Calculated properties

With PET-OMAD-S (machine-learned potential), we obtain for CsCl-type RuSi (Pm-3m) a cell volume per atom of 12.3 Å^3/atom. With revTPSS, we obtain for Al5P4As (I-4m2) a cell volume per atom of 21.0 Å^3/atom. With r2SCAN+rVV10, we obtain for ScN (P-6m2) a cell volume per atom of 11.6 Å^3/atom. Experimentally, ScN (Fm-3m) has a volume of 10.94 Å³/atom (diffraction). Calculations on CaGa4 (I4/mmm) with PBEsol yield a cell volume per atom of 19.6 Å^3/atom. Calculations on AuCuIn$_{2}$Se$_{4}$ (I-4) with r2SCAN yield a cell volume per atom of 26.0 Å^3/atom. Calculations on Sn$_{2}$BiSbSe$_{5}$ (R3m) with r2SCAN+rVV10 yield a cell volume per atom of 28.3 Å^3/atom. Calculations on HgInPTe (R3m) with HSE06 yield a cell volume per atom of 30.0 Å^3/atom. Calculations on CuPdSn8 (C222) with HISS yield a cell volume per atom of 23.7 Å^3/atom. With PBEsol, we obtain for ZrAgSn (P6$_{3}$mc) a cell volume per atom of 20.1 Å^3/atom. With SevenNet-l3i5 (machine-learned potential), we obtain for Cs$_{6}$OTe$_{2}$ (P-3m1) a cell volume per atom of 43.8 Å^3/atom. With HSEsol, we obtain for Sr$_{2}$IrRhIn$_{4}$ (Amm2) a cell volume per atom of 23.3 Å^3/atom. Calculations on RbNCO (R3m) with PBEsol yield a cell volume per atom of 22.6 Å^3/atom. With MACE-MPA-0 (machine-learned potential), we obtain for ordered Cd$_{0.2}$Hg$_{0.8}$Se$_{0.4}$Te$_{0.6}$ (R3m) a cell volume per atom of 34.6 Å^3/atom. Calculations on LaCuO$_{3}$ (R-3c) with HSEsol yield a cell volume per atom of 11.1 Å^3/atom. Measurements on LaCuO3 (R-3c) find a volume of 11.54 Å³/atom (diffraction). Calculations on Lu$_{2}$PdAg (P4/mmm) with HSE06 yield a cell volume per atom of 21.6 Å^3/atom. Calculations on Ca$_{6}$ZrSe$_{8}$ (Fm-3m) with PBEsol yield a cell volume per atom of 26.3 Å^3/atom. With PET-MAD-S 1.6 (machine-learned potential), we obtain for Pb$_{4}$SnS$_{5}$ (C2/m) a cell volume per atom of 26.4 Å^3/atom. Calculations on PtBr$_{2}$ClI (C2/m) with PET-OMAD-S+D3(BJ) (machine-learned potential) yield a cell volume per atom of 24.5 Å^3/atom. Calculations on ordered Al$_{0.5}$In$_{0.5}$OCl (Pmm2) with LDA yield a cell volume per atom of 16.3 Å^3/atom. Calculations on vacancy-ordered double perovskite Cs$_{2}$ZrBr$_{6}$ with PBEsol+D3(BJ)-ATM yield a cell volume per atom of 32.3 Å^3/atom. With SCAN, we obtain for WMoRu2 (P4/mmm) a cell volume per atom of 14.3 Å^3/atom. Calculations on ordered AlP$_{0.5}$Sb$_{0.5}$ (P3m1) with GAM yield a cell volume per atom of 25.2 Å^3/atom. With SCAN, we obtain for AgCuS (P6$_{3}$/mmc) a cell volume per atom of 16.3 Å^3/atom. In experiments on AgCuS (Pmc21), the volume is 17.58 Å³/atom (13 K, diffraction). With r2SCAN, we obtain for In3AsSb2 (P-4m2) a cell volume per atom of 32.9 Å^3/atom.